With DFT-PBEsol, we obtain for Fr2PdH6 (space group Fm-3m) a directional harmonic mean hole mass ⟨1/m_h*⟩⁻¹ of 1.500 m_e, a Hill shear modulus of 5.11 GPa, an aggregate Young's modulus Y (VRH) of 13.58 GPa, a second-order elastic constant C11 of 20.00 GPa and a second-order elastic constant C12 of 9.62 GPa.

With HSE06+D3, we obtain for hafnium disulphide (space group R-3m) a computed E_g of 1.85 eV. Measurements on HfS2 (P-3m1) find a band gap of 2.06 eV (20 K, transmittance and thermoreflectance).

With DFT-PBEsol, we obtain for SrLa3Zn2 (space group P4/mmm) a formation energy from the elements of -0.13 eV atom⁻¹.

Calculations on SrCaPd2Au8 (space group Imm2) with PET-OMat-S (machine-learned potential) yield a formation energy from the elements of -0.50 eV atom⁻¹.

With AM05, we obtain for magnesium hafnate (space group R-3) a mean atomic volume of 11.4 Å^3/atom.

With BEEF-vdW, we obtain for BaMgCu2P2 (space group P-3m1) ((11-20) biaxial strain, ε = +1%) a N(E) within ~0.2 eV of E_F of 0.083 states/eV per atom, an elastic strain energy of 1.553 meV atom⁻¹ and a mean in-plane normal stress in the tension-positive convention of 1.297 GPa.

With DFT-r2SCAN, we obtain for ScRhNi2 (space group P4/mmm) a total magnetic moment per atom of 0.28 Bohr magnetons per atom.

With DFT-r2SCAN, we obtain for Cd3Pt4In (space group I4/mmm) a cell parameter a of 4.222 Å, a unit cell dimension c of 15.37 Å, a density of 14.94 g/cm³ and a mean nearest-neighbor separation of 2.843 Å.

With PET-OMat-S (machine-learned potential), we obtain for HfZr3Pt2 (space group P4mm) a formation energy from the elements of -0.73 eV atom⁻¹.

With revTPSS, we obtain for Sn3Ge2C (space group I-4m2) a N(E) within ~0.2 eV of E_F of 0.152 states/eV per atom.

With rev-vdW-DF2, we obtain for pyrite-type platinum diantimonide (space group Pa-3) ((001) biaxial strain, ε = -2.25%) a computed E_g of 0.00 eV. As measured, unstrained PtSb2 (Pa-3) has a band gap of 0.1 eV (indirect, approximate, optical absorption).

With OFR2, we obtain for HfMoN2 (space group Pnnm) a N(E) within ~0.2 eV of E_F of 0.420 states/eV per atom.